Calculated properties

With PET-OMAD-S (machine-learned potential), we obtain for CsZnInBr4Cl2 [C2] an average volume per atom of 34.1 Å3/atom.
With DFT-PBEsol, we obtain for PTO [R3m] an average volume per atom of 12.3 Å3/atom. Experiment gives PbTiO3 (P4mm) a volume of 12.62 Å³/atom (298 K, diffraction).
With r2SCAN+SOC, we obtain for InSn [P4/mmm] (under uniaxial strain of -2% in the [100] direction) (remark: doubtful: the k-mesh, or the interpolation on it, may be too coarse) an average volume per atom of 26.6 Å3/atom.
With DFT-PBEsol, we obtain for hexagonal Li3P [P63/mmc] (at 12 GPa) an average volume per atom of 12.0 Å3/atom. When Li3P (P63/mmc) at ambient pressure is measured, the volume is 14.63 Å³/atom (167 K, diffraction).
Calculations on TaCrC [P3m1] with AM05 yield an average volume per atom of 11.6 Å3/atom.
With DFT (LDA), we obtain for AuAgIn2 [Pm] an average volume per atom of 19.8 Å3/atom.
With optB88-vdW, we obtain for Au2Ag8InSn [Cm] an average volume per atom of 18.9 Å3/atom.
With DFT-PBEsol, we obtain for NaLiCs2S2 [C2/m] an average volume per atom of 32.3 Å3/atom.
Calculations on WReSSe3 [Pmn21] with r2SCAN+rVV10 yield an average volume per atom of 19.9 Å3/atom.
With DFT-PBEsol, we obtain for CuAl7 [P4/mmm] an average volume per atom of 15.4 Å3/atom.
With r2SCAN0, we obtain for GdTaO4 [P2/c] (-2% biaxial strain in the (001) plane) an average volume per atom of 12.2 Å3/atom. Experiment gives unstrained GdTaO4 (P2/c) a volume of 12.61 Å³/atom (diffraction).
Calculations on InBNP [R3m] (at 15 GPa) with DFT-HSE06 yield an average volume per atom of 12.6 Å3/atom.
Calculations on Mo4S3SeTe4 [P3m1] (biaxially strained by -1.6% in the (0001) plane) with r2SCAN+rVV10 yield an average volume per atom of 21.3 Å3/atom.
With r2SCAN+SOC, we obtain for YIn3 [P63/mmc] an average volume per atom of 24.7 Å3/atom. As measured, YIn3 (Pm-3m) has a volume of 24.33 Å³/atom (diffraction).
Calculations on Ga3InAsSb2P [Pm] with HSEsol (remark: doubtful: the cell isn't fully relaxed) yield an average volume per atom of 25.7 Å3/atom.
With WC, we obtain for ScCuCoGa [F-43m] an average volume per atom of 13.6 Å3/atom.